Calculations on Hg4CdSeTe4 (R3m, No. 160) (+2.4% shear strain between [11-20] and [0001]) with PBEsol yield a lowest optical phonon at the zone centre (negative if imaginary) of 15.78 cm⁻¹. With r²SCAN, we obtain for Sr2Cu2CdO2S2 (I4/mmm, No. 139) (on the lattice of Sr2Cu2ZnO2S2) a mean distance to the nearest neighbour of 2.308 Å and a mean distance from the Cd site to its 4 nearest neighbours of 1.995 Å. With HSE06, we obtain for CuZnBi (F-43m, No. 216) (remark: without LO-TO splitting) a highest zone-center phonon frequency of 149 cm⁻¹. Calculations on Li2InRhO4 (P2/m, No. 10) with r²SCAN+D3(BJ)-ATM (remark: doubtful: it includes the strain energy of another functional's geometry) yield a formation energy of -1.70 eV per atom. With r²SCAN, we obtain for Ga2AlP2As (I-4m2, No. 119) a hole mass (harmonic mean over directions) of 0.249 m_e. Calculations on NiCuP2 (P-3m1) with AM05 yield a volume of 12.9 Å³ per atom. With PET-MAD-S 1.6 (machine-learned potential), we obtain for NaInTiF6 (P312, No. 149) an elastic constant C44 of 9.56 GPa, a Poisson's ratio (Hill average) of 0.367, a longitudinal speed of sound in a polycrystal of 3.382 km/s, a transverse speed of sound in a polycrystal of 1.551 km/s and an elastic Debye temperature of 202.0 K. With LC-ωPBE, we obtain for ZnMoO4 (P2/c) (+1.5% uniaxial strain along [001]) a volume of 10.9 Å³ per atom. In experiments on unstrained ZnMoO4 (P-1), the volume is 14.27 Å³/atom (diffraction). With HSE06, we obtain for ScWN3 (Pm) (on the lattice of YWN3) a calculated band gap of 1.40 eV. With DD-PBE0, we obtain for Rb2PbZnF6 (Fm-3m) (at 2.5 GPa) a calculated smallest direct gap of 8.217 eV. With HSE06, we obtain for LaCO3F (P-62m, No. 189) a calculated band gap of 6.84 eV. With LDA, we obtain for GaBP2 (R3m, No. 160) (+1.5% biaxial strain in the (10-10) plane, other dimensions held) an energy relative to the unstrained cell of 6.285 meV/atom and a mean in-plane stress, positive in tension of 4.332 GPa. Calculations on Au3Cd (Pm-3m, No. 221) with r²SCAN yield a resistivity at 300 K of 6.4 μΩ cm. Calculations on Pt2NiZn (Cmmm, No. 65) with r²SCAN yield an electron-phonon coupling constant λ of 0.276 and an electrons' mean free path at 300 K of 7.954 nm. Calculations on Ti4SiC2As (P-6m2) with r²SCAN yield a resistivity from phonons at 300 K (in the basal plane) of 22.43 μΩ cm, a resistivity from phonons at 300 K (along c) of 53.21 μΩ cm, an electron-phonon coupling constant λ of 0.278 and an electrons' mean free path at 300 K of 8.601 nm. With LDA, we obtain for beta-HfNBr (remark: without LO-TO splitting) a highest zone-center phonon frequency of 620 cm⁻¹.